formula & space group & case & functional & remark & result & observed \\
\hline
monoclinic HfTiSi2O8 & Pm, No. 6 & S_{O} defect (site 8 of 8), 1/32 substitution & B3LYP & - & calculated widest gap near the Fermi level 3.703 eV; calculated gap between filled and empty levels 3.703 eV & - \\
monoclinic Sn3O4 & P21/c, No. 14 & Ag_{Sn} defect (3-fold site), 1/12 substitution & DFT (r2SCAN) & - & calculated widest gap near the Fermi level 0.585 eV; calculated gap between filled and empty levels 0.000 eV & Sn3O4 (P21/c): band gap = 2.61 eV (nanostructure, diffuse reflectance) \\
trigonal BaV2F6 & P-31m, No. 162 & - & hybrid DFT (HSE06) & not the ground state & calculated widest gap near the Fermi level 3.045 eV; calculated gap between filled and empty levels 3.045 eV; largest spin moment on one atom 2.451 μB & - \\
orthorhombic TaO2F & Ima2, No. 46 & - & DFT (PBEsol) & - & calculated widest gap near the Fermi level 2.503 eV; calculated gap between filled and empty levels 2.503 eV & TaO2F (Pm-3m): optical gap = 4.1 eV (powder, diffuse reflectance) \\
tetragonal LiZn2AlO4 & I-42m, No. 121 & Si_{Al} defect, 1/5 substitution & r²SCAN+rVV10 & - & calculated widest gap near the Fermi level 2.997 eV; calculated gap between filled and empty levels 0.000 eV & - \\
hexagonal BN & P-6m2, No. 187 & Au_{B} defect (site 1 of 2), with 12.5% gold & DSH & - & calculated widest gap near the Fermi level 1.778 eV; calculated gap between filled and empty levels 0.000 eV & undoped BN (P-6m2): optical gap = 6.04 eV (deep-UV cryogenic micro-photoluminescence of the exciton) \\
pyrite-type MgO2 & - & Ir_{Mg} defect, 1/8 substitution & PBE0 & - & calculated widest gap near the Fermi level 2.835 eV; calculated gap between filled and empty levels 0.000 eV; net spin moment of the cell 1 μB; largest spin moment on one atom 0.082 μB & MgO2 (Pa-3): optical gap = 4.41 eV (nanostructure, UV-Vis absorption) \\
orthorhombic Sc4In3N7 & Imm2, No. 44 & C_{N} defect (site 3 of 7), 1/14 substitution & hybrid DFT (HSE06) & - & calculated widest gap near the Fermi level 1.461 eV; calculated gap between filled and empty levels 0.000 eV & - \\